DFT results

Crystal  Space group  System  Theory  Total magnetic moment per atom [Bohr magnetons per atom]  experiment
FeRhO4  -  sheet  DFT (LDA)  0.3  -
α′-NaV$_2$O$_5$  -  P = 12 GPa  DFT-PBE  0.0  -
Sc3MnO6  Cmc21  -  PBE+U  0.0  -
KCrS$_2$  R-3m, no. 166  -2.4% isotropic strain within the (0001) plane  DFT (r2SCAN)  0.8  -
face-centered cubic Co  -  +2.4% isotropic strain within the (001) plane  PW91  1.7  unstrained Co (fcc, Fm-3m): saturation moment per atom = 1.8 μB
Fe2CoNi  I4/mmm  -  DFT-PBEsol  1.8  -
PbVP$_2$O$_8$  C2/c, no. 15  -  PBE+U  0.1  -
CrVO$_4$  Cmmm, no. 65  relaxed from P2/m  DFT-PBE  0.5  -
Ni$_2$MnGa  Fm-3m, no. 225  -  DFT-PBEsol  1.0  saturation moment per atom = 1.04 μB (L21, spontaneous magnetisation at 4.2 or 5 K)
CoAgAl$_2$  P4/mmm, no. 123  -  DFT-PBE  0.1  -
Mn$_2$AsPS$_6$  -  2D form, in-plane ε$_{xx}$ = ε$_{yy}$ = +1.5%  DFT (LDA)  0.8  -
Mn2CoNi  Pmmm  -0.5% biaxial strain in the (001) plane  DFT-PBEsol  0.0  -
Cs$_2$Rb$_6$VO$_6$  P6$_3$cm, no. 185  -  DFT (r2SCAN)  0.0  -
BaLaV$_2$O$_6$  P4/mmm, no. 123  -  PBE+U  0.0  -
Fe20Zn2AlC6  Fm-3m  -  DFT-PBE  1.3  -
CrP  Fm-3m, no. 225  -  DFT-PBE  1.4  -
CuFeV$_4$O$_{12}$  P-1, no. 2  +1% [100] uniaxial strain  DFT (r2SCAN)  0.3  -
Ti$_2$ReMoS$_8$  P3m1, no. 156  -  DFT-PBE  0.0  -
NiFe  R-3m, no. 166  -  rSCAN  1.8  NiFe (alloy, Fm-3m): saturation moment per atom = 1.64 μB (magnetic induction)
Fe$_3$Co$_5$  Pmm2, no. 25  -  DFT (LDA)  2.0  -
BaCoSO  Cmcm, no. 63  FM  DFT-PBEsol  0.7  -
β-MnO$_2$  P4$_2$/mnm, no. 136  -1% isotropic strain within the (001) plane  DFT (LDA)  0.0  -
CuMoP$_2$S$_6$  C2, no. 5  -  DFT (LDA)  0.3  -
RbFeTe$_2$  C2/c, no. 15  -  MS2  0.0  -